Compound, Space group, System, Method, Remark, Result, measured
tetragonal In2Al5As7, No. 119, -, DFT (PBEsol), -, cell volume per atom 24.3 Å³ per atom, -
hexagonal ordered W0.8Mo0.2N, No. 187, under biaxial strain of -0.8% in the (0001) plane, DFT (PBEsol), -, cell volume per atom 10.0 Å³ per atom, -
ScInN2, C2/m, -, PET-MAD-S 1.6+D3(BJ) (machine-learned potential), -, cell volume per atom 11.8 Å³ per atom, -
orthorhombic Cu3NbSe2S2, No. 35, -, DFT (PBE), -, cell volume per atom 22.3 Å³ per atom, -
monoclinic Ta2TiVC4, No. 12, -1.2% axial strain in the [010] direction, DFT (PBEsol), -, maximum distance from Ta to its first-shell neighbors 2.206 Å; average Poisson strain 0.288 %, -
LaScTa2O8, Cm, +2% uniaxial strain along [100], DFT (PBEsol), -, lattice constant a 15.26 Å; unit cell dimension b 3.883 Å; lattice parameter c 5.467 Å; crystallographic density D_x 6.923 g/cm^3; mean nearest-neighbor separation 1.984 Å; shortest Ta–neighbor distance in the first coordination shell 1.836 Å, -
cubic Cs4SnS4, No. 215, -, DFT (PBE), -, lattice constant a 7.122 Å; crystallographic density D_x 3.579 g/cm^3; mean nearest-neighbor separation 2.929 Å; shortest S–neighbor distance in the first coordination shell 2.438 Å; maximum distance from S to its first-shell neighbors 2.438 Å, -
monoclinic Cd2MnZnTe4, No. 8, +3% axial strain in the [100] direction, rSCAN, -, largest local magnetic moment (spin contribution) 4.274 μB, -
monoclinic GaAlO3, No. 8, under biaxial strain of -1.5% in the (001) plane, DFT (PBEsol), -, conduction-band effective mass 0.32 m_e, -
tetragonal palladium diarsenide, No. 139, "+2.4% (001) biaxial strain, out-of-plane dimension fixed", PBE+D3(BJ), -, minimum optical phonon frequency ω_min at the Γ point (imaginary modes negative) 19.91 cm-1, -
tetragonal germanium carbide, No. 119, -, GFN1-xTB (tight binding), -, cell volume per atom 13.0 Å³ per atom, -
rhombohedral bismuth antimonide, No. 160, -, PET-OMAD-S (machine-learned potential), without LO-TO splitting, highest optical phonon frequency at Γ 117 cm-1, -
BN, P-6m2, started as WC type, LDA (VWN), doubtful: it includes the strain energy of another functional's geometry, relative energy vs. the P-6m2 polymorph 2484 meV per atom, -
rhombohedral lead metaniobate, No. 146, under biaxial strain of +1.5% in the (0001) plane, GLLB-SC, doubtful, conduction-band effective mass 4.60 m_e, -
trigonal VSnS2Se2, No. 156, -, rev-vdW-DF2, -, net magnetic moment μ 0.17 Bohr magnetons per atom, -
cubic barium stannate, -, under biaxial strain of -2.4% in the (110) plane, rigid-ion Morse (force field), -, "total energy per atom referenced to zero strain 16.65 meV per atom; average in-plane normal stress (+ tensile, − compressive) -8.214 GPa", -
rhombohedral RuCo, No. 166, -, SCAN, not the ground state, D(E) averaged from about 0.2 eV below to about 0.2 eV above E_F 1.024 states/eV per atom; mean Fermi velocity ⟨v_F⟩ 4.473 10⁵ m/s; spin polarisation of the electronic states near the Fermi level 5.98 %; largest local magnetic moment (spin contribution) 1.874 μB, -
trigonal Be3CS, No. 156, under biaxial strain of -1.2% in the (0001) plane, TPSS, -, calculated VBM–CBM gap 1.51 eV, -
rutile TiO2, P42/mnm, "+2.4% biaxial strain in the (100) plane, other dimensions held", DFT (PBEsol), -, calculated VBM–CBM gap 1.77 eV, "unstrained TiO2 (rutile, P42/mnm): band gap 3.1 eV (bulk)"
AuInSe2, P3m1, -, AM05, -, calculated VBM–CBM gap 0.00 eV, -
tetragonal yttrium niobate, No. 119, -, DFT (PBEsol), -, cell volume per atom 14.5 Å³ per atom, YNbO4 (C2/c): volume 12.22 Å³/atom (diffraction)
tetragonal ordered KTa0.5Nb0.5O3, No. 123, -, DFT-LDA, -, calculated smallest valence-to-conduction band gap at the same k-point 1.902 eV, -
tetragonal VNbC2, No. 123, using the TaNbC2 cell parameters, DFT (PBEsol), -, D(E) averaged from about 0.2 eV below to about 0.2 eV above E_F 0.593 states/eV per atom; mean Fermi velocity ⟨v_F⟩ 4.546 10⁵ m/s; Voigt–Reuss–Hill shear modulus 172.7 GPa; Young's modulus E in the Hill approximation 409.8 GPa; elastic constant C11 447.5 GPa; elastic constant C12 120.5 GPa, -
monoclinic ordered GeS0.5Te0.5, No. 6, "+1.6% (100) biaxial strain, out-of-plane dimension fixed", DFT (PBE), -, mean nearest-neighbor separation 2.561 Å; shortest Te–neighbor distance in the first coordination shell 2.848 Å; maximum distance from Te to its first-shell neighbors 3.249 Å, -
cubic Tl2TeI6, No. 225, -, MACE-MPA-0 (machine-learned potential), -, formation energy from the elements -0.51 eV atom⁻¹, -
tetragonal ordered EuS0.5Te0.5, No. 123, +2% axial strain along [001] at fixed cross-section, DFT (PBEsol), -, net magnetic moment μ 3.50 Bohr magnetons per atom, -
tetragonal TaTiNb2Cu4, No. 99, external pressure of 4 GPa, DFT (PBEsol), -, cell volume per atom 14.3 Å³ per atom, -
tetragonal TaAlN, No. 129, -, DFT (PBE), -, formation energy from the elements -0.58 eV atom⁻¹, -
orthorhombic CoFePt2Ni4, No. 47, under biaxial strain of -0.8% in the (001) plane, EAM (force field), -, "total energy per atom referenced to zero strain 0.722 meV per atom; average in-plane normal stress (+ tensile, − compressive) -1.272 GPa", -
γ''-iron mononitride, -, external pressure of 12 GPa, DFT (r2SCAN), doubtful, D(E) averaged from about 0.2 eV below to about 0.2 eV above E_F 0.532 states/eV per atom; mean Fermi velocity ⟨v_F⟩ 4.181 10⁵ m/s, -
orthorhombic SrNbO3, No. 63, external pressure of 5 GPa, RPBE, -, D(E) averaged from about 0.2 eV below to about 0.2 eV above E_F 0.338 states/eV per atom, -
orthorhombic ordered Cd0.4Hg0.4Zn0.2Te, No. 44, -, Stillinger-Weber (force field), -, cell volume per atom 32.7 Å³ per atom, -